With HSE06, we obtain for triclinic Cd2Pb2SbPAs2 (P1) a theoretical energy gap of 0.00 eV. With HSE06, we obtain for rhombohedral NaLi2Rh3S6 (R-3) a theoretical Eg^dir of 2.139 eV and a direction-averaged hole mass mh (harmonic mean) of 1.467 m₀. With r2SCAN+D3(BJ), we obtain for trigonal germanium monophosphide (P-3m1) (remark: doubtful: it relaxed to a cell whose proportions differ from the given one's by over 8%) an average volume per atom of 21.4 A^3/atom. When GeP (C2/m) is measured, the volume is 20.75 Å³/atom (90 K, diffraction). Calculations on monoclinic MnPtSe4 (C2/m) with LAK yield a net spin moment of 0.51 Bohr magnetons per atom.